Simulation summary

Compound & Space group & System & experiment & Method & Remark & Result \\
\hline
AuO4I & I-42m & - & - & revPBE+D3(BJ) & - & average DOS within approximately ±0.2 eV of the Fermi level 0.287 states/eV per atom \\
Al2AsSb & Cm & +0.8% biaxial strain in the (100) plane & - & PET-OMat-S (machine-learned potential) & - & mean atomic volume 27 Å³ per atom \\
niobium tungsten sulfide NbWS4 & No. 8 & (100)-plane biaxial strain: -1.2% & - & optB88-vdW & - & average DOS within approximately ±0.2 eV of the Fermi level 0.476 states/eV per atom \\
chalcopyrite CuGaTe2 & I-42d & on the lattice of CuAlTe2 & unstrained CuGaTe2 (chalcopyrite, I-42d): band gap = 1.23 eV & vdW-DF-C09 & - & calculated bandgap 0.3 eV \\
TiSiO4 & I41md & at 6 GPa & - & DFT-PBE & - & mean atomic volume 9 Å³ per atom \\
monoclinic double perovskite barium neodymium niobate & No. 12 & - & - & DFT-PBE & - & largest atomic spin magnetic moment 2.922 Bohr magnetons \\
Mo3SnS8 & P-6m2 & +0.5% biaxial strain in the (0001) plane & - & GFN1-xTB (tight binding) & - & calculated minimum direct band gap 1.143 eV \\
PbS & Fm-3m & on the lattice of PbSe & unstrained PbS (Fm-3m): band gap = 0.41 eV (direct) & GW (G0W0 from LDA) & - & calculated bandgap 1.2 eV \\
CaTi2O4 & Cmcm & +0.8% uniaxial strain along [010] & unstrained CaTi2O4 (Cmcm): volume = 10.87 Å³/atom (diffraction) & GFN1-xTB (tight binding) & - & mean atomic volume 8 Å³ per atom \\
R-Nb2O5 & C2/m & +2% biaxial strain in the (001) plane & unstrained Nb2O5 (phase not stated): band gap = 3.4 eV (approximate) & HSE06@PBE & doubtful: the result may owe much to the strain of another method's geometry & calculated bandgap 4.2 eV \\
lanthanum lead titanium oxide La2PbTiO6 & No. 148 & - & - & PBE+U & - & me* 2.52 m0 \\
cubic calcium hafnium oxide & - & - & - & MACE-MPA-0 (machine-learned potential) & - & mean atomic volume 14 Å³ per atom \\
Ta4MoS8 & P-3m1 & - & - & DFT-PBE & doubtful: it includes the strain energy of another functional's geometry & ΔHf -1.0 eV per atom \\
SiSn & R-3m & - & - & GFN1-xTB (tight binding) & without LO-TO splitting & highest optical phonon frequency at Γ 400 cm^-1 \\
TiSi (titanium monosilicide) & No. 65 & uniaxially strained by -1% along [010] & - & DFT-PBE & without LO-TO splitting & highest optical phonon frequency at Γ 351 cm^-1 \\
rubidium gold selenide RbAuSe & No. 63 & - & - & GW (G0W0 from PBEsol) & - & calculated bandgap 2.8 eV \\
gallium aluminum nitride Ga3Al5N8 & No. 8 & - & - & DFT-PBE & - & hole conductivity effective mass (directional harmonic mean) 0.659 m0 \\
C3Si & No. 115 & (001)-plane biaxial strain: -1% & - & RPBE & - & lowest optical phonon frequency at Γ (imaginary shown as negative) 474.2 cm^-1; mean clamped-ion dielectric constant 7.212 \\
PtSSe & No. 11 & in the HfSSe lattice & - & PBE+D3(BJ) & - & mean nearest-neighbour distance 2.439 Å; mean distance d_avg of the 6 nearest atoms from the Pt site 2.464 Å \\
Co2CS & No. 31 & - & - & DFT-r2SCAN & - & average DOS within approximately ±0.2 eV of the Fermi level 0.724 states/eV per atom \\
magnesium zirconium oxide Mg2ZrO4 & No. 74 & uniaxially strained by +3% along [010] & - & DFT-PBE & doubtful & hole conductivity effective mass (directional harmonic mean) 1.248 m0 \\
InSc3N4 & Pmm2 & - & - & MACE-MPA-0+D3(BJ) (machine-learned potential) & - & mean atomic volume 13 Å³ per atom \\
magnesium zinc oxide MgZn5O6 & No. 21 & - & - & DFT-PBEsol & - & hole conductivity effective mass (directional harmonic mean) 0.523 m0 \\
hexagonal tungstia & No. 191 & - & WO3 (phase not stated): Debye temperature = 380 K (1 to 55 K, calorimetric, heat capacity) & DFT (LDA) & - & elastic stiffness constant C44 58.87 GPa; Poisson's ratio (Voigt–Reuss–Hill average) 0.248; vL (polycrystal) 7.389 km/s; transverse sound velocity vt of the polycrystalline aggregate 4.276 km/s; θD from elastic constants 574.2 K \\